Simulation summary

Q: What does PBEsol+D3(BJ) give for rock-salt NaBr (Fm-3m)?
A: The arithmetic mean of the Voigt and Reuss shear moduli is 14.85 GPa, the Young's modulus (Voigt–Reuss–Hill average) is 37.66 GPa, the elastic tensor component C11 is 63.39 GPa, the elastic tensor component C12 is 8.88 GPa, the elastic tensor component C44 is 9.65 GPa and the Voigt-Reuss-Hill Poisson ratio ν_VRH is 0.268.
Experimentally, it has a shear modulus of 11.4 GPa, a Young's modulus of 28 GPa (cubic, polycrystal, 293 K), a C11 of 38.7 GPa (rock-salt, single crystal, 293 K), a C12 of 10.01 GPa (cubic, single crystal, 300 K), a C44 of 10.7 GPa (4.2 K) and a Poisson's ratio of 0.27 (single crystal, 300 K, isotropic average of handbook single-crystal elastic constants).

Q: What does WC give for the (001) surface of MgO (Fm-3m) (4.2 Å film) (remark: doubtful: it includes the strain energy of another functional's geometry)?
A: The E_surf is 0.96 J/m^2.
As measured, the (001) surface of MgO (Fm-3m) has a surface energy of 1.15 J/m² (single crystal, (001) face, 298 K, in air, cleavage).

Task: estimate the DFT-HSE06 result for Y2ScInGa2N6 (Cm) (remark: doubtful: it includes the strain energy of another functional's geometry).
Answer: ΔE_mix vs. Cm Sc₃InGa₂N₆ and Cm Y₃InGa₂N₆ 20.93 meV/atom

Task: estimate the MACE-MPA-0 (machine-learned potential) result for PtPdGeSi (Pmc21).
Answer: arithmetic mean of the Voigt and Reuss shear moduli 51.49 GPa and Young's modulus (Voigt–Reuss–Hill average) 138.2 GPa

Task: estimate the LAK result for an atomically thin sheet of Ge₂CO₂ (I4̄m2, No. 119) (1 layer).
Answer: CBM depth below vacuum 5.63 eV

Task: estimate the DFT-HSE06 result for the (112̄0) surface of wurtzite HgS (P6₃mc, No. 186) (10.4 Å film) (remark: doubtful: the cells may differ in a second way, such as a distortion that only some of them made, so their differences needn't come from the stated change).
Answer: calculated energy gap 1.97 eV
In the lab, bulk HgS (α (trigonal)) shows a band gap of 2.0 eV.

Task: estimate the DFT-PBE result for the (001) surface of LuN (Fm-3m) (14.1 Å film).
Answer: CBM depth below vacuum 3.12 eV

Q: What does DFT-PBE give for substitutional fluorine on the oxygen site (F_{O}) in wurtzite ZnO (P6₃mc, No. 186) (1 in 18)?
A: The ΔE_sub is -0.12 eV.

Q: What does MEAM (force field) give for Al₆Co (Immm, No. 71)?
A: The min. optical phonon freq. at Γ (imag. as negative) is 102.6 cm-1.

Q: What does DFT-PBEsol give for a thin (0001)-oriented layer of Co (about 14 Å thick, with Fe for the outermost Co)?
A: The net spin moment is 1.86 μB/atom.

Q: What does DFT (LDA) give for NiPd₂RuGe₂ (P4̄m2, No. 115)?
A: The N(E) within ~0.2 eV of E_F is 0.753 states/eV per atom.

Task: estimate the revPBE result for HfSiO4 (Pmn21).
Answer: calculated energy gap 2.91 eV
Experiment gives HfSiO4 (amorphous) a band gap of 6.0 eV.